First-principles data

At the DFT-HSE06 level, Sb_i diffusion in InP (No. 216) (zinc-blende, 3+ charge state) shows a migration barrier (in all three dimensions) of 0.92 eV.
According to r2SCAN with HSE06 band edges, Sr at the Na position in NaBH4 (No. 137) has a unpaired electrons (charge +1) of 0.00, a unpaired electrons (charge 0) of 1 and a unpaired electrons (charge -1) of 0.00.
According to r2SCAN with HSE06 band edges, Ni at the Mg position in chalcopyrite MgSiAs2 (Δμ at the growth limit of lowest defect ΔHf) has a formation energy with Fermi level at valence band top (charge +2) of 1.52 eV, a formation energy with Fermi level at valence band top (charge +1) of 1.23 eV, a formation energy with Fermi level at valence band top (charge 0) of 1.31 eV, a formation energy with Fermi level at valence band top (charge -1) of 2.37 eV and a formation energy with Fermi level at valence band top (charge -2) of 4.37 eV.
At the r2SCAN+rVV10 with HSE06 band edges level, a native Sb interstitial in Ba4TiSb4 (No. 137) (Δμ at the growth limit of lowest defect ΔHf) (remark: further charges may be stable) shows a formation energy with Fermi level in mid gap of 1.58 eV.
At the DFT-r2SCAN level, a (301)-oriented surface of Ni8Pd (No. 139) (outermost layer Ni8Pd, subsurface Ni8Pd) shows a work function of 4.83 eV.
According to DFT-HSE06, a (010)-oriented surface of loellingite FeAs2 (outermost layer As, subsurface Fe, from the bulk band edges) has an electron affinity of 4.53 eV.
According to DFT-r2SCAN, YbNi5 (No. 191) has a theoretical band gap of 0.00 eV.
According to DFT-r2SCAN, a (011)-oriented surface of TiW (No. 59) (outermost layer TiW, subsurface TiW) has a surface energy of 2.86 J/m2.
According to DFT-r2SCAN, a (110)-oriented surface of Sc2Zr2O7 (No. 12) (outermost layer O, subsurface O and Sc, from the bulk band edges) has an ionization energy of 7.75 eV.
According to r2SCAN with HSE06 band edges, an Y vacancy in YSc5N6 (No. 12) (Δμ at the growth limit of lowest defect ΔHf) has a formation energy with Fermi level in mid gap of 5.33 eV.
At the r2SCAN+rVV10 level, HoErGeBr2 (No. 156) (remark: 4f levels left out) shows an exfoliation energy of 13.4 meV/Å², an exfoliation energy of 38 meV/atom, a layer step in vacuum level of 0.03 eV and a layer thickness between outermost nuclei of 6.62 Å.
According to DFT-r2SCAN, the (10-10) surface of ZnTi3N2 (P63/mmc) (ending in 0.5 Zn (out of ZnTi) over Ti (out of TiN), N (out of TiN), Zn0.5Ti (out of ZnTi) and TiN) has an outer atoms move out from slab middle (Zn) of -1.22 Å.
According to r2SCAN+rVV10 with HSE06 band edges, N at the Te position in ZnAl2Te4 (No. 82) (remark: further charges may be stable) has a transition level above valence band (0/-1) of 0.47 eV and a transition level below conduction band (0/-1) of 1.98 eV.
According to DFT-r2SCAN, a (001)-oriented surface of Sm3Ir (No. 62) (outermost layer Ir, subsurface Sm) has a tensile surface stress averaged over directions of -0.3 N/m.
According to DFT-r2SCAN, a neutral Ag vacancy in Ag2MgGaF7 weberite (Wyckoff 4c, x = 0.25, y = 0.25, z = 0.25, silver-rich) has a unrelaxed formation energy of 1.40 eV and a change of net moment of 1 μB.
At the r2SCAN+rVV10 level, SbSeF (No. 156) shows an exfoliation energy of 20.4 meV/Å², an exfoliation energy of 92 meV/atom and a layer step in vacuum level of 0.05 eV.
According to r2SCAN+U, a (021)-oriented surface of Ni3Se4O10Cl2 (No. 12) (outermost layer O (out of SeO), subsurface Se (out of SeO) and NiO2Cl) has an empty surface states below conduction bottom of 0.35 eV and a tensile surface stress averaged over directions of 0.5 N/m.
At the DFT-r2SCAN level, γ-Y2Si2O7 (No. 14) shows a volume of 12.9 Å³/atom. In experiments on Y2Si2O7 (C2/m), the volume is 12.91 Å³/atom (100 K, diffraction).
According to DD-RSH-CAM, N at the S position in stannite CuZn2GaS4 (remark: further charges may be stable) has a transition level above valence band (0/-1) of 1.87 eV and a transition level below conduction band (0/-1) of 1.49 eV.
According to DFT-HSE06, a native Si interstitial in β-Si3N4 has a transition level above valence band (-3/-4) of 5.49 eV and a transition level below conduction band (-3/-4) of 0.28 eV.
According to DFT-r2SCAN, a (010)-oriented surface of orthorhombic Y3Ge5 (outermost layer Ge, subsurface Y) has a work function of 3.96 eV.
According to r2SCAN with HSE06 band edges, Sb on Se's site in PtGeSe (Pca21) has a transition level above valence band (0/-1) of 0.12 eV and a transition level below conduction band (0/-1) of 0.73 eV.
At the DFT-r2SCAN level, a (10-11)-oriented surface of Co3Ge2 (No. 166) (outermost layer CoGe, subsurface Ge) shows a moment within spheres of topmost atoms (Co) of 1.86 μB.
According to DFT-HSE06, a (100)-oriented surface of Be4Te3Se (No. 115) (outermost layer Be2Te2, subsurface Be2TeSe, from the bulk band edges) has an electron affinity of 3.18 eV.
According to DFT-HSE06, a (010)-oriented surface of Ba2LaAlTe5 (No. 36) (outermost layer Te, subsurface Te, from the bulk band edges) has an ionization energy of 6.06 eV.
At the DFT-r2SCAN level, a (001)-oriented surface of Sr4PtZr3O12 (No. 2) (outermost layer 2 O, subsurface 2 Zr, from the bulk band edges) shows an ionization energy of 4.98 eV.
At the DFT-r2SCAN level, a neutral N vacancy in Ti7NbN8 (No. 225) (24e site (0.25, 0, 0), under N-rich conditions) shows a formation energy of 2.73 eV.
At the r2SCAN+rVV10 level, the random-alloy phase of Ge0.257Pb0.743Te (No. 225) (remark: The cell didn't keep the structure that is given, since the atoms of one kind of site moved 0.10 Å together, so its values are those of a distorted form) shows a mean lengths of the given structures bonds (Pb–Te) of 3.24 Å and a mean lengths of the given structures bonds (Ge–Te) of 3.11 Å.
At the r2SCAN+rVV10 level, a (110)-oriented surface of MgBeTe2 (No. 122) (outermost layer Te, subsurface MgBe) shows an outer atoms move out from slab middle (Te) of 0.15 Å.
At the r2SCAN+rVV10 with HSE06 band edges level, Ni at the Mg position in wurtzite MgTe (No. 186) (Δμ at the growth limit of lowest defect ΔHf) shows a formation energy with Fermi level at valence band top (charge +2) of 1.33 eV, a formation energy with Fermi level at valence band top (charge +1) of 0.65 eV, a formation energy with Fermi level at valence band top (charge 0) of 1.05 eV, a formation energy with Fermi level at valence band top (charge -1) of 3.06 eV and a formation energy with Fermi level at valence band top (charge -2) of 6.64 eV.
At the r2SCAN+rVV10 with HSE06 band edges level, N at the Se position in AgIn2PSe2 (No. 119) (remark: further charges may be stable) shows a unpaired electrons (charge 0) of 1 and a unpaired electrons (charge -1) of 0.00.
At the DFT-r2SCAN level, a (001)-oriented surface of cotunnite-type SrH2 (No. 62) (outermost layer H, subsurface Sr) shows a surface energy of 0.61 J/m2.